First-principles data

Crystal  Symmetry  Case  Functional  Remark  Result  observed
V3O4  Fd-3m  -1.2% biaxial strain in the (001) plane  DFT (PBEsol)  -  DOS within ~0.4 eV of E$_{F}$ 0.839 states/eV per atom; spin polarization near the Fermi level 59.81 %; max. atomic spin moment m$_{s}$ 2.028 μB; E$_{strain}$ 5.270 meV/atom; average in-plane stress (tensile positive) -2.510 GPa  -
VTaNb2N4  P-6m2  P-6m2 order with 9% unlike pairs  DFT (PBEsol)  -  DOS within ~0.4 eV of E$_{F}$ 0.171 states/eV per atom; energy relative to the P3m1 ordering with 9% unlike pairs -0.142 meV/atom  -
Pt$_{2}$Ni$_{6}$GeSi$_{3}$  Pm  -  AM05  doubtful: the average over energy may be far from the value at the Fermi level itself, and can even change the other way  DOS within ~0.4 eV of E$_{F}$ 0.378 states/eV per atom  -
BiO2  P42/mnm  started as Imma  r²SCAN+rVV10  -  DOS within ~0.4 eV of E$_{F}$ 0.337 states/eV per atom; energy difference ΔE with respect to the fluorite structure -57.59 meV/atom  -
Ni$_{5}$AuZn$_{6}$  Pmmm  ε_[100] = +1%, uniaxial  r2SCAN meta-GGA  -  DOS within ~0.4 eV of E$_{F}$ 0.320 states/eV per atom  -
Ga6PAs3Sb2  P3m1  on the lattice of In6PAs3Sb2  r2SCAN meta-GGA  -  DOS within ~0.4 eV of E$_{F}$ 0.431 states/eV per atom  -
LiNi2S4  Fd-3m  -  DFT-LDA  doubtful  DOS within ~0.4 eV of E$_{F}$ 0.465 states/eV per atom  -
Pt$_{7}$Ge$_{2}$Si$_{2}$  P3m1  in the unit cell of Co$_{7}$Ge$_{2}$Si$_{2}$  AM05  -  DOS within ~0.4 eV of E$_{F}$ 0.246 states/eV per atom  -
MnAl$_{4}$  Im$\bar{3}$m  -  DFT-LDA  doubtful  DOS within ~0.4 eV of E$_{F}$ 0.531 states/eV per atom  -
Mo$_{2}$C (molybdenum hemicarbide)  Fd$\bar{3}$m  in the unit cell of Ti$_{2}$C  DFT (PBE)  -  DOS within ~0.4 eV of E$_{F}$ 0.593 states/eV per atom  -
GaB$_{5}$N$_{3}$P$_{3}$  Amm2  at p = 0.5 GPa  PBE+D3(BJ)  -  DOS within ~0.4 eV of E$_{F}$ 0.023 states/eV per atom  -
Co$_{3}$Ni$_{2}$Si$_{10}$  Immm  -  r2SCAN meta-GGA  -  DOS within ~0.4 eV of E$_{F}$ 0.208 states/eV per atom  -
TaWMo$_{2}$Se$_{8}$  Pmm2  +2.25% (010) biaxial strain, out-of-plane dimension fixed  GFN1-xTB (tight binding)  -  DOS within ~0.4 eV of E$_{F}$ 0.304 states/eV per atom; E$_{strain}$ 10.31 meV/atom; average in-plane stress (tensile positive) 3.643 GPa  -
CrTi$_{6}$C$_{4}$Zr  P$\bar{6}$m2  -  DFT (PBEsol)  -  DOS within ~0.4 eV of E$_{F}$ 0.611 states/eV per atom; spin polarization near the Fermi level 2.96 %; max. atomic spin moment m$_{s}$ 2.499 μB  -
ZrTi9Ge6  Amm2  -  DFT-LDA  -  DOS within ~0.4 eV of E$_{F}$ 0.757 states/eV per atom  -
lacunar spinel V$_{4}$GaS$_{8}$  F$\bar{4}$3m  -  SCAN  -  DOS within ~0.4 eV of E$_{F}$ 0.319 states/eV per atom; spin polarization near the Fermi level -27.26 %; max. atomic spin moment m$_{s}$ 1.292 μB  V4GaS8 (R3m): ordered moment = 0.3 μB (for V, the larger of two sites' moments, at 1.5 K, by neutron diffraction, on a powder)
V$_{4}$GaTe$_{8}$  F$\bar{4}$3m  -  r2SCAN meta-GGA  -  DOS within ~0.4 eV of E$_{F}$ 0.414 states/eV per atom; spin polarization near the Fermi level 85.70 %; max. atomic spin moment m$_{s}$ 1.968 μB  -
Ni (nickel)  I4/mmm  -  TPSS  doubtful  DOS within ~0.4 eV of E$_{F}$ 2.167 states/eV per atom  -
Ru$_{3}$RhCo$_{2}$Al$_{6}$  Cmmm  biaxial ε$_{∥}$ = -0.8%, (001) plane  DFT (PBEsol)  -  DOS within ~0.4 eV of E$_{F}$ 0.625 states/eV per atom; E$_{strain}$ 2.002 meV/atom; average in-plane stress (tensile positive) -3.119 GPa  -
β-BiPd  -  -  WC  -  DOS within ~0.4 eV of E$_{F}$ 0.442 states/eV per atom  -
Sr$_{3}$Fe$_{2}$O$_{5}$I$_{2}$  I4/mmm  -  PBE+D2  -  DOS within ~0.4 eV of E$_{F}$ 0.313 states/eV per atom; spin polarization near the Fermi level -24.80 %; max. atomic spin moment m$_{s}$ 3.115 μB  -
NbMo$_{3}$Se$_{8}$  Pmm2  -  GFN1-xTB (tight binding)  doubtful: it relaxed to a cell whose proportions differ from the given one's by over 8%  DOS within ~0.4 eV of E$_{F}$ 0.319 states/eV per atom  -
SnPbGa$_{2}$P$_{2}$As$_{2}$  Cm  -  DFT (PBE)  -  DOS within ~0.4 eV of E$_{F}$ 0.334 states/eV per atom  -
VNbMo2O10  P4mm  +2.4% shear strain between [001] and [100]  r2SCAN meta-GGA  -  DOS within ~0.4 eV of E$_{F}$ 0.202 states/eV per atom; spin polarization near the Fermi level -27.71 %; max. atomic spin moment m$_{s}$ 0.800 μB  -